DFT results

Cu₃SbSe₄ (I4̄2m, No. 121), -1.5% biaxial strain parallel to (110) | hybrid DFT (HSE06) | theoretical VBM–CBM gap 0.00 eV; vs measured: unstrained Cu3SbSe4 (I-42m): band gap 0.31 eV
LiCu₃ (Pm3̄m, No. 221) | rev-vdW-DF2 | density of states N(E) averaged over approximately EF ± 0.2 eV 0.323 states/eV per atom | average Fermi velocity 7.908 10⁵ m/s | shear modulus (VRH average) 38.39 GPa | Hill-averaged Young's modulus 101.8 GPa | elastic stiffness coefficient c11 123.1 GPa | elastic stiffness coefficient c12 84.60 GPa